How well do first-principles methods describe C14H24Si2 (C2/m)?

Volume: calculated: r²SCAN+rVV10 9.483 Å³/atom; r²SCAN+D3(BJ)-ATM+SOC 9.618 Å³/atom; LDA 8.774 Å³/atom; rVV10 9.524 Å³/atom; r²SCAN+D3(BJ) 9.503 Å³/atom; MACE-MPA-0+D3(BJ) (machine-learned potential) 10.45 Å³/atom; PET-MAD-S 1.6+D3(BJ) (machine-learned potential) 9.595 Å³/atom; HSE06+D3 9.761 Å³/atom; PET-OMAD-S+D3(BJ) (machine-learned potential) 9.106 Å³/atom | experiment: 10.27 Å³/atom (173 K, diffraction)